DFT results

At the DFT-HSE06 level, Bi4Ta2O11 (space group P-1) shows a calculated E$_{g}$ (direct) of 4.14 eV, a mass density of 9.16 g cm⁻³ and an energy relative to competing phases of -1 meV per atom. When Bi4Ta2O11 (phase not stated) is measured, the density is 9.306 g/cm³ (from XRD lattice parameters).
According to DFT-r2SCAN, orthorhombic magnesium thioaluminate (MgAl$_{2}$S$_{4}$) (space group Imma, orthorhombic) has a calculated E$_{g}$ (direct) of 2.05 eV. In the lab, MgAl2S4 (Pnma) shows an optical gap of 4.33 eV (at 13 K, by optical absorption, on a single crystal).